DFT results

Q: What does HSE06 give for LaLuRh5B4 (Fmm2)?
A: The electronic DOS in a window of about ±0.4 eV centered on the Fermi energy is 0.243 states/eV per atom.

Task: estimate the OFR2 result for the neutral point defect H_i in Y3Ni2Zn (P4/mmm) (24 atoms per supercell).
Answer: electronic DOS in a window of about ±0.4 eV centered on the Fermi energy 0.656 states/eV per atom

Q: What does vdW-DF3-opt2 give for the neutral point defect H_i in CaSc2Zr3N6 (P-1) (36 atoms per supercell)?
A: The electronic DOS in a window of about ±0.4 eV centered on the Fermi energy is 0.182 states/eV per atom.

Q: What does PBEsol give for the point defect Pb_As in Cu3AsS4 (P-43m) (1 in every 4 substituted)?
A: The electronic DOS in a window of about ±0.4 eV centered on the Fermi energy is 0.413 states/eV per atom.

Q: What does PBEsol give for the neutral point defect Xe_i in CsTe2O6 (Fd-3m) (36 atoms per supercell)?
A: The electronic DOS in a window of about ±0.4 eV centered on the Fermi energy is 0.033 states/eV per atom.

Q: What does AM05 give for Br substituting for S (6-fold site) in Nb3S4 (P63/m) (12.5% Br)?
A: The electronic DOS in a window of about ±0.4 eV centered on the Fermi energy is 0.391 states/eV per atom.

Task: estimate the r2SCAN-L result for Cu3Au-type MnPt3.
Answer: electronic DOS in a window of about ±0.4 eV centered on the Fermi energy 0.778 states/eV per atom, spin polarization near the Fermi level 23.47 % and maximum local spin moment 3.853 Bohr magnetons
Experiment gives it an ordered moment of 3.6 μB (for Mn, 77 K, neutron diffraction with magnetization).

Task: estimate the r2SCAN result for the point defect Sn_Nb (site 1 of 2) in CoNb3S6 (P6_322) (1 in every 12 substituted) (remark: doubtful: a missing or small moment may come from starting with too little spin, or none).
Answer: electronic DOS in a window of about ±0.4 eV centered on the Fermi energy 0.463 states/eV per atom

Task: estimate the HSE06 result for NiAs-type scandium monotelluride.
Answer: electronic DOS in a window of about ±0.4 eV centered on the Fermi energy 0.520 states/eV per atom

Task: estimate the MS-B86bl result for the point defect Cr_Mn in B2 MnPd (1 in every 16 substituted).
Answer: electronic DOS in a window of about ±0.4 eV centered on the Fermi energy 0.513 states/eV per atom, spin polarization near the Fermi level -5.47 %, total spin magnetic moment of the cell 0.269 Bohr magnetons and maximum local spin moment 4.139 Bohr magnetons

Q: What does r2SCAN+rVV10 give for the neutral point defect V_Ni in perovskite LiNiH3 (40 atoms per supercell)?
A: The electronic DOS in a window of about ±0.4 eV centered on the Fermi energy is 0.133 states/eV per atom.

Task: estimate the HSE06 result for Hf2AgPdCu2 (I4/mmm).
Answer: electronic DOS in a window of about ±0.4 eV centered on the Fermi energy 0.295 states/eV per atom and alloy formation enthalpy from the P4/mmm parent compounds HfPdCu and HfAgCu -22.20 meV atom⁻¹

Task: estimate the r2SCAN result for the neutral point defect Zr_Mg in Mg4Zr5 (I4/mmm) (27 atoms per supercell).
Answer: electronic DOS in a window of about ±0.4 eV centered on the Fermi energy 0.968 states/eV per atom

Task: estimate the HISS result for W substituting for Sc in Sc4IrZn3 (P4/mmm) (1 in 16).
Answer: electronic DOS in a window of about ±0.4 eV centered on the Fermi energy 0.381 states/eV per atom

Q: What does PBEsol give for the neutral point defect Ir_i in BaIrRhB2 (I-4m2) (25 atoms per supercell)?
A: The electronic DOS in a window of about ±0.4 eV centered on the Fermi energy is 0.278 states/eV per atom.

Task: estimate the HSE03 result for the point defect B_N (site 2 of 2) in Hf7TiC6N2 (Cm) (1 in every 4 substituted).
Answer: electronic DOS in a window of about ±0.4 eV centered on the Fermi energy 0.122 states/eV per atom